Calculated properties

In experiments on S (Fddd), the highest zone-centre phonon is 476.8 cm⁻¹ (vibrational spectroscopy below 20 K). According to r2SCAN+D3(BJ), S [P3221] (remark: without LO-TO splitting) has a highest phonon wavenumber at q = 0 (without LO–TO splitting) of 483 1/cm. According to PBE, FeCo<sub>2</sub>CSn [P4/mmm] (sheared by +1.12% between the [001] and [110] axes) has a total magnetic moment per atom of 0.49 μ_B/atom.